{"compound": "rhombohedral SbI₃", "space_group": "R3̄, No. 148", "system": "two-dimensional crystal, layer number N = 1", "method": "HSE06", "calculated band gap [eV]": 2.81, "experimental value": "bulk SbI3 (R-3): band gap 2.3 eV"}
{"compound": "HgCd₂Te₃", "space_group": "I4̄m2, No. 119", "system": "(100) surface, 9.4-Å-thick slab", "method": "r2SCAN+D4", "calculated band gap [eV]": 1.34}
{"compound": "ScTaO4", "space_group": "Cmc21", "method": "HSEsol", "calculated band gap [eV]": 4.94}
{"compound": "ordered PbZr₀.₅Ti₀.₅O₃", "space_group": "Amm2, No. 38", "system": "(010) surface, 8.0-Å-thick slab", "method": "PBE", "calculated band gap [eV]": 2.54}
{"compound": "Bi2Te3", "space_group": "R-3m", "system": "sheet, 1 layer", "method": "PBEsol+D3(BJ)", "calculated band gap [eV]": 1.06, "experimental value": "Bi2Te3 (rhombohedral tetradymite, R-3m): band gap 0.14 eV (film, 10 layers, 300 K, ARPES)"}
{"compound": "InCdNiLi", "space_group": "F4̄3m, No. 216", "system": "(110) surface, 4.5-Å-thick slab", "method": "PBEsol", "calculated band gap [eV]": 0.00}
{"compound": "cubic K₂SiF₆", "space_group": "Fm3̄m, No. 225", "method": "PBEsol", "calculated band gap [eV]": 7.46, "experimental value": "optical gap 9.6 eV (powder, 7.3 K, exciton peak in synchrotron VUV luminescence excitation spectrum)"}
{"compound": "PtRu₃", "space_group": "Imm2, No. 44", "system": "(100) surface, 4.1-Å-thick slab", "method": "PBE", "calculated band gap [eV]": 0.00}
{"compound": "SiO₂", "space_group": "Pna2₁, No. 33", "system": "(100) surface, 5.1-Å-thick slab", "method": "PBEsol", "calculated band gap [eV]": 5.46, "experimental value": "bulk SiO2 (phase not stated): band gap 9.0 eV (indirect)"}
{"compound": "Al", "system": "(111) surface, 11.5-Å-thick slab", "method": "rSCAN", "calculated band gap [eV]": 0.00, "experimental value": "bulk Al (Fm-3m): band gap 0 eV (a metal, no gap)"}
{"compound": "Al₂YN₃", "space_group": "Cmc2₁, No. 36", "system": "(110) surface, 15.0-Å-thick slab", "method": "HSE06@PBE", "calculated band gap [eV]": 3.17}
{"compound": "ZrRuN2", "space_group": "R-3m", "system": "(11-20) surface, 8.2 Å film", "method": "PBEsol", "calculated band gap [eV]": 0.00}
{"compound": "Ga₃AsPSb", "space_group": "P1, No. 1", "method": "HSE06@PBE", "calculated band gap [eV]": 1.10}
{"compound": "KLaTi2O6", "space_group": "Amm2", "method": "RPBE", "calculated band gap [eV]": 2.18}
{"compound": "AuHf₂", "system": "thin (110)-oriented layer, thickness ≈ 9 Å, Cu substituted for the outermost Au", "method": "r²SCAN", "calculated band gap [eV]": 0.00}
{"compound": "ordered InTe₀.₅Se₀.₅", "system": "two-dimensional crystal", "method": "r²SCAN", "calculated band gap [eV]": 1.60}
{"compound": "AgCuS", "space_group": "Cmcm", "system": "(100) surface, 3.9 Å film", "method": "PBEsol", "calculated band gap [eV]": 2.37, "experimental value": "bulk AgCuS (room-temperature orthorhombic (beta), Cmc21): band gap 0.9 eV (optical diffuse reflectance)"}
{"compound": "wurtzite MgTe", "system": "(112̄0) surface, 11.5-Å-thick slab", "method": "HSE06", "calculated band gap [eV]": 3.44, "experimental value": "bulk MgTe (β, wurtzite, P63mc): band gap 3.49 eV (direct)"}
{"compound": "bcc Fe", "system": "(110) surface, 4.0-Å-thick slab", "method": "PW91", "calculated band gap [eV]": 0.00, "experimental value": "bulk Fe (Im-3m): band gap 0 eV (a metal, no gap)"}
{"compound": "BiSnSbTe₄", "space_group": "R3m, No. 160", "method": "r²SCAN", "calculated band gap [eV]": 0.42}
{"compound": "tetragonal GeO₂", "system": "(001) surface, 8.7-Å-thick slab", "method": "PBEsol", "calculated band gap [eV]": 0.25, "experimental value": "bulk GeO2 (rutile, P42/mnm): band gap 4.68 eV (10 K, optical absorption)"}
{"compound": "ellisite (Tl₃AsS₃)", "space_group": "R3m, No. 160", "method": "HSE06", "calculated band gap [eV]": 1.86}
{"compound": "H4SnN2F2", "space_group": "C2/m", "system": "sheet, 2 layers", "method": "HSE06@PBE", "calculated band gap [eV]": 4.81}
{"compound": "Al₃Ni", "space_group": "R3̄m, No. 166", "system": "(112̄0) surface, 7.2-Å-thick slab", "method": "PBEsol", "calculated band gap [eV]": 0.00, "experimental value": "bulk Al3Ni (Pnma): band gap 0 eV (metallic, no gap)"}